With GW (G₀W₀@PBE), we obtain for potassium barium fluoride (KBaF₃) [Pm3̄m, #221] a calculated band gap of 7.6 eV.
Calculations on NiIrGeSi [Pmc2₁, #26] (+2.4% uniaxial strain along [001]) with r²SCAN yield a calculated band gap of 0.0 eV.
With PBE0, we obtain for tin oxide (SnO₂) [P6₂22, #180] a calculated band gap of 4.3 eV. As measured, SnO2 (tetragonal) has a band gap of 3.6 eV (bulk value).
Calculations on HfZrCr4N6 [P3m1] (on the lattice of HfZrTi4N6) with RPBE (remark: doubtful) yield a calculated band gap of 0.0 eV.
Calculations on a sheet of WMoTe4 with LAK yield a calculated band gap of 1.3 eV.
Calculations on titanium platinum silicide (TiPtSi₂) [Pmmm, #47] with r²SCAN yield a calculated band gap of 0.0 eV.
Calculations on LaGe₂SbTe₅ [P3m1, #156] (on the lattice of YGe2SbTe5) with PBEsol yield a calculated band gap of 0.6 eV.
With r²SCAN, we obtain for Cs₃KBrICl₂ [P4/mmm, #123] a calculated band gap of 4.7 eV.
Calculations on PtCu₅Al₂ intermetallic [R3̄m, #166] with r²SCAN yield a calculated band gap of 0.0 eV.
With PBEsol, we obtain for CdSnSbBi [R3m, #160] (+0.75% biaxial strain in the (0001) plane) a calculated band gap of 0.0 eV.
Calculations on trigonal Se [P3221] with LDA (VWN) yield a calculated band gap of 0.9 eV. As measured, it has a band gap of 1.8 eV (hexagonal selenium, quoted experimental value).
Calculations on MoWS₂Se₂ [Pm, #6] with HSE06@PBE yield a calculated band gap of 1.3 eV. Experiment gives MoWS2Se2 (alloy, P63/mmc) an optical gap of 1.74 eV (nanostructure, UV-Vis absorbance).
Calculations on InBN₂ [P6̄2m, #189] with rSCAN yield a calculated band gap of 1.3 eV.
Calculations on Cd₂SeTe [P3m1, #156] with HSE06@PBE yield a calculated band gap of 0.8 eV.
With r²SCAN, we obtain for WNb₂CN₂ [Amm2, #38] a calculated band gap of 0.0 eV.
With GFN1-xTB (tight binding), we obtain for titanium molybdenum rhenium sulfide (TiMo₂ReS₈) [Imm2, #44] (+1% uniaxial strain along [100], other dimensions held) (remark: doubtful: it relaxed to a cell whose proportions differ from the given one's by over 8%) a calculated band gap of 0.0 eV.
With PBE, we obtain for Zn₅SeTe₄ [Imm2, #44] a calculated band gap of 1.1 eV.
With PBE, we obtain for TiS2 [Fm-3m] a calculated band gap of 0.0 eV. When TiS2 (1T, P-3m1) is measured, the band gap is 0.17 eV.
With LDA, we obtain for hafnium zirconium chloride (HfZrCl₈) [P2, #3] a calculated band gap of 3.5 eV.
Calculations on baddeleyite-type TaNO with HSE06@PBE yield a calculated band gap of 3.3 eV. When it is measured, the band gap is 2.4 eV.
Calculations on B₄N₃P [R3̄m, #166] (+4.5% shear strain between [1-100] and [11-20]) with HSE06@PBE yield a calculated band gap of 3.4 eV.
Calculations on yttrium scandium aluminum nitride (YSc₃AlN₅) [Cm, #8] with LDA yield a calculated band gap of 0.2 eV.
Calculations on LiAgClBr [P4/mmm] (+2.4% biaxial strain in the (100) plane, other dimensions held) with PBEsol yield a calculated band gap of 0.9 eV.
Calculations on Zn₃S₂Se [I4̄m2, #119] with HSE06@PBE yield a calculated band gap of 2.9 eV.
Calculations on HfGe₂SiO₈ [Pm, #6] (+1.6% biaxial strain in the (001) plane, other dimensions held) with LDA yield a calculated band gap of 1.6 eV.
Calculations on ZnAg₂SiH₈ [P3m1, #156] with HSE06 yield a calculated band gap of 0.0 eV.
Calculations on barium zirconium titanium oxide (Ba₂ZrTiO₆) [P4/mmm, #123] (+1.5% uniaxial strain along [001]) with LDA yield a calculated band gap of 1.8 eV. As measured, unstrained Ba2ZrTiO6 (alloy, Pm-3m) has a band gap of 3.3 eV (diffuse reflectance).
Calculations on Ga₄Se₃S [Cm, #8] with r2SCAN+D3(BJ) yield a calculated band gap of 1.6 eV.
With PBE, we obtain for niobium nitride (Nb₈N₅) [Cmmm, #65] a calculated band gap of 0.0 eV.
Calculations on gold zinc hafnium sulfide (Au₂ZnHfS₄) [I4̄2m, #121] with HSE06 yield a calculated band gap of 2.0 eV.
With HSE06, we obtain for ScGaZnO4 [R3m] (on the lattice of InGaZnO4) a calculated band gap of 4.0 eV.
With rev-vdW-DF2, we obtain for Cu₃PAs [P6̄m2, #187] a calculated band gap of 0.0 eV.